Within MACE-MPA-0 (machine-learned potential), Hf2PtAu in Cmmm is found to have a bulk modulus of 151 GPa.
Ti2CuGe in P4/mmm (+1% biaxial strain in the (001) plane) was studied in HSEsol, where its lowest optical phonon at the zone centre (negative if imaginary) equals 122.3 cm⁻¹.
PtNi4 in I4/m (-4.5% axial strain along [110] at fixed cross-section) was studied in MEAM (force field), where its lowest optical phonon at the zone centre (negative if imaginary) equals 175.8 cm⁻¹.
Within r²SCAN, NiZn3 in I4/mmm is found to have a resistivity times mean free path, ρλ (in the basal plane) of 9.139 10⁻¹⁶ Ω m² and a resistivity times mean free path, ρλ (along c) of 15.91 10⁻¹⁶ Ω m².
Within r²SCAN, Hg4STe3 in R3m is found to have a volume of 33.1 Å³ per atom.
Within r2SCAN+D3(BJ), ZnPS3 in R-3 is found to have an energy of formation of -0.60 eV per atom.
Ca2MgPAs in Cmc21 was studied in r²SCAN (remark: without LO-TO splitting), where its top optical phonon equals 351 cm⁻¹.
Ti2N in Pmmn was studied in HSEsol, where its volume equals 12.0 Å³ per atom. When Ti2N (I41/amd) is measured, the volume is 12.58 Å³/atom (diffraction).